DFT results

Compound; Symmetry; Case; Functional; Result; experimental value
tetragonal Ga₂ZnGeN₄; I4̄2m, #121; -; Boltzmann equation in r²SCAN; "off-diagonal fraction κ_OD/κ_L at room temperature (BTE, r2SCAN) 0.22 %; r2SCAN anisotropy ratio (max/min) of the lattice thermal conductivity κ_L at room temperature 1; smallest principal value of the lattice thermal conductivity tensor at room temperature calculated with the r²SCAN functional 84.71 W/mK; mean fractional phonon linewidth ⟨Γ/ω⟩ at room temperature from r²SCAN 0.4 %; Tr(κ_L)/3 at room temperature from DFT (r2SCAN) and the Boltzmann transport equation 86.00 W/mK"; -
molybdenite (molybdenum(IV) sulfide); P6₃/mmc, #194; (0001) surface plane; r²SCAN+D4; ionization energy 5.70 eV; MoS2 (2H monolayer, P63/mmc): ionisation energy 6.02 eV (monolayer, UPS)
triclinic Bi₂NOF₁₁; P1, #1; -; r²SCAN+rVV10; "shear modulus 11 GPa; E-modulus 28 GPa"; -
monoclinic InSbS; C2/m, #12; -; AMSET without the carriers' screening of phonons (r²SCAN's bands fitted to HSE06's, with spin-orbit coupling); μ_h (p = 10¹⁹ cm⁻³, 600 K, AMSET) 15 cm²/(V s); -
tetragonal La₅Sb₃₈As₅; P4/mmm, #123; no spin; r²SCAN+rVV10; "calculated density 6.73 g/cm3; E_coh 3.30 eV per atom; density of states at the Fermi energy 0.39 per eV per atom"; -
rhombohedral KYMg₂S₄ (potassium yttrium magnesium sulfide); R3̄m, #166; -; HSE06; "computed smallest valence-to-conduction band separation at the same k-point 4.20 eV; calculated density 2.58 g/cm3; energy above the convex hull of competing phases 44 meV/atom"; -
2H-chromium disulfide; -; -; HSE06+D3; E_form -0.56 eV per atom; -
In2BiSe; I41/amd; -; r²SCAN+rVV10; "shear modulus 26 GPa; E-modulus 67 GPa"; -